First-principles data

When ordered BSe$_{0.5}$S$_{0.5}$ [#186] is calculated with r2SCAN+rVV10, the mean atomic volume is 15.1 Å^3/atom.
We ran r²SCAN on PrOs$_{2}$Si$_{2}$ [#139] and found that its mean atomic volume is 17.6 Å^3/atom. In experiments on it, the volume is 17.20 Å³/atom (diffraction).
When SrPd$_{2}$Tl$_{2}$ [#139] is calculated with r²SCAN, the mean atomic volume is 25.2 Å^3/atom.
We ran GGA-PBEsol on ordered PtIn$_{1.5}$Al$_{0.5}$ [#122] and found that its mean atomic volume is 20.9 Å^3/atom.
When Hf$_{2}$N$_{2}$S [#164] is calculated with r²SCAN, the mean atomic volume is 14.2 Å^3/atom.
When KAlSn [#187] is calculated with r²SCAN, the mean atomic volume is 34.0 Å^3/atom.
When Sr3NbSb3O [Pnma] is calculated with r²SCAN, the mean atomic volume is 32.8 Å^3/atom.
When LaPt [#63] is calculated with r2SCAN+rVV10, the mean atomic volume is 24.9 Å^3/atom.
When Sc2BeBS [P-6m2] is calculated with r²SCAN, the mean atomic volume is 14.2 Å^3/atom.
When Sc$_{2}$B$_{2}$Cl [#194] is calculated with r2SCAN+rVV10, the mean atomic volume is 13.0 Å^3/atom.
We ran r2SCAN+rVV10 on RbTlSb$_{2}$Te$_{4}$ [#166] and found that its mean atomic volume is 35.0 Å^3/atom.
We ran r2SCAN+rVV10 on layered perovskite Rb$_{2}$MgF$_{4}$ and found that its mean atomic volume is 15.8 Å^3/atom.
When Y$_{2}$SiI [#227] is calculated with r²SCAN, the mean atomic volume is 28.5 Å^3/atom.
When FeSeS [P21/c] is calculated with r²SCAN, the mean atomic volume is 14.9 Å^3/atom.
When Tl$_{2}$CaS$_{2}$ [#164] is calculated with r²SCAN, the mean atomic volume is 28.5 Å^3/atom.
We ran r²SCAN on CsGaS$_{2}$-mC16 and found that its mean atomic volume is 31.6 Å^3/atom. In experiments on CsGaS2 (C2/c), the volume is 30.83 Å³/atom (diffraction).
When HfAuAl [#62] is calculated with r²SCAN, the mean atomic volume is 18.0 Å^3/atom.
When ScNb$_{2}$Zn$_{2}$ [#139] is calculated with r²SCAN, the mean atomic volume is 17.7 Å^3/atom.
We ran r²SCAN on Nd$_{3}$Si$_{2}$C$_{2}$ [#65] and found that its mean atomic volume is 21.1 Å^3/atom.
When K$_{11}$Na$_{10}$Cl$_{21}$ [#44] is calculated with r2SCAN+rVV10, the mean atomic volume is 26.4 Å^3/atom.
We ran r²SCAN on HoNiB$_{4}$ [#55] and found that its mean atomic volume is 9.5 Å^3/atom.
We ran r2SCANh on In$_{3}$AsSe$_{3}$ [#25] and found that its mean atomic volume is 29.9 Å^3/atom.
We ran r2SCAN+rVV10 on Bi$_{2}$SnSe$_{4}$ [#160] and found that its mean atomic volume is 28.8 Å^3/atom.
We ran HSE on PtGeS [#29] and found that its mean atomic volume is 16.9 Å^3/atom.